Calculated properties

| crystal | space group | method | remark | E_form [eV atom⁻¹] | experiment |
|---|---|---|---|---|---|
| SnCs₂Br₄Cl₂ | I4/mmm | DFT (LDA) | doubtful: it includes the strain energy of another functional's geometry | -1.61 | - |
| InPd₂Au | P-3m1 | LAK | doubtful: it includes the strain energy of another functional's geometry | -0.16 | - |
| ordered CuBr₀.₇₅Cl₀.₂₅ | P-43m | DFT-PBEsol | - | -0.35 | - |
| AlWTiC | P6₃mc | MACE-MPA-0 (machine-learned potential) | - | -0.48 | - |
| L12 ScPt₃ | - | DFT-PBEsol | - | -1.06 | formation enthalpy -380 kJ/mol |
| iron pyrite (FeS₂) | - | vdW-DF-cx | doubtful: it includes the strain energy of another functional's geometry | -0.85 | formation enthalpy -178.2 kJ/mol |
| In₃BN₄ | R-3m | PET-OMat-S (machine-learned potential) | - | 0.69 | - |
| Zr₂TaC₂N | P3m1 | DFT-PBEsol | - | -1.13 | - |
| rocksalt lithium iodide | - | PBEsol+SOC | doubtful: it includes the strain energy of another functional's geometry | -1.36 | formation enthalpy -64.6 kcal/mol (NaCl type, 298 K) |
| hexagonal rhenium diboride | - | PET-OMAD-S (machine-learned potential) | - | -0.46 | - |
| Ni3Y2S2 | R-3m | MACE-MPA-0 (machine-learned potential) | - | -0.76 | - |
| Al₅VTaTi | P4/mmm | r2SCAN+SOC | - | -0.36 | - |
| CdPbSe2 | P-4m2 | DFT-r2SCAN | - | -0.56 | - |
| Ga₂AgTi | P4/mmm | DFT-PBEsol | - | -0.33 | - |
| defect chalcopyrite zinc gallium telluride | I-4 | DFT-PBEsol | - | -0.33 | - |
| Mo₂WNb | Cmmm | PET-OMat-S (machine-learned potential) | - | -0.05 | - |